Calculated properties

Task: estimate the HSE06 hybrid DFT result for Mg replacing Ca in SrCaInN (Cmcm, orthorhombic) (1 out of 8).
Answer: substitution energy 0.37 eV

Q: What does vdW-DF3-opt2 give for Zr replacing Y (next to 12 Si) in Y₂RhSi₃ (P6₃/mmc, hexagonal) (1 out of 8) (remark: doubtful: it includes the strain energy of another functional's geometry)?
A: The substitution energy is 0.49 eV.

Task: estimate the PET-OMat-S (machine-learned potential) result for Ti₃NbCo₄Cu₂ (Amm2, orthorhombic).
Answer: bulk modulus 159 GPa

Task: estimate the DFT (PBEsol) result for Y₂PtAl (P4/mmm, tetragonal) (remark: without LO-TO splitting).
Answer: top optical phonon 236 cm⁻¹

Task: estimate the HSE06 hybrid DFT result for a neutral O vacancy (site 3 of 3) in Ba2Ta2O7 (C2/m) (33-atom cell).
Answer: calculated widest gap near the Fermi level 3.257 eV and calculated gap between filled and empty levels 2.669 eV

In the lab, Au (Fm-3m) shows a shear modulus of 27 GPa, a Young's modulus of 79 GPa (annealed), a C11 of 186 GPa (fcc), a C12 of 163.1 GPa (fcc, 298 K), a Poisson's ratio of 0.44 (annealed) and a longitudinal speed of sound of 3.24 km/s (approximate).
Q: What does r2SCAN meta-GGA give for Au (Fm-3m) (remark: doubtful)?
A: The shear modulus (Hill average) is 18.27 GPa, the Young's modulus (Hill average) is 52.72 GPa, the elastic constant C11 is 168.1 GPa, the elastic constant C12 is 146.5 GPa, the Poisson's ratio (Hill average) is 0.443 and the longitudinal speed of sound in a polycrystal is 3.094 km/s.

Q: What does rVV10 give for a sheet of SiSe (Cmc2₁, orthorhombic) (1L nanosheet)?
A: The cleavage energy is 0.35 J/m².

Task: estimate the DFT (PBEsol) result for NbW₂Ge₂Si₄ (Fmm2, orthorhombic).
Answer: density of states within about 0.4 eV of the Fermi level 0.238 states/eV per atom

Task: estimate the N12 result for La₂Ir₄CuAs₃ (P4̄m2, tetragonal).
Answer: density of states within about 0.4 eV of the Fermi level 0.506 states/eV per atom

Task: estimate the r2SCAN+rVV10 result for Sn₃Se₄ (C2/m, monoclinic).
Answer: density of states within about 0.2 eV of the Fermi level 0.367 states/eV per atom

Task: estimate the HSE06 hybrid DFT result for the (101) Au₂SiTe₄ surface (I4̄2m, tetragonal) (slab thickness = 5.2 Å) (remark: doubtful: it includes the strain energy of another functional's geometry).
Answer: surface energy 0.17 J/m²

Q: What does r2SCAN+SOC give for the (001) SrCa₂Ir surface (Cmcm, orthorhombic) (slab thickness = 9.2 Å) (remark: doubtful: it includes the strain energy of another functional's geometry)?
A: The surface energy is 0.49 J/m².

Task: estimate the optB86b-vdW result for Zr4V2C3N3 (P3m1).
Answer: density of states within about 0.4 eV of the Fermi level 0.466 states/eV per atom, spin polarisation near the Fermi level 19.48 % and largest spin moment on one atom 1.042 μB

Q: What does r2SCAN meta-GGA give for the (110) USeTe surface (Pnma, orthorhombic) (slab thickness = 3.7 Å)?
A: The net moment is 0.67 μB per atom.

Q: What does DFT (PBEsol) give for the (101) surface of SrBe2P2 (I4/mmm) (10.5 Å film)?
A: The surface energy is 0.83 J/m².

Q: What does r2SCAN meta-GGA give for Pb substituting for Sn in CdSnPSb (P1) (1 in 10)?
A: The lattice constant a is 6.265 Å, the lattice constant b is 6.261 Å, the lattice constant c is 7.488 Å, the mean distance from the doped site to its 4 nearest neighbours is 2.770 Å and the change in volume per atom is 0.547 %.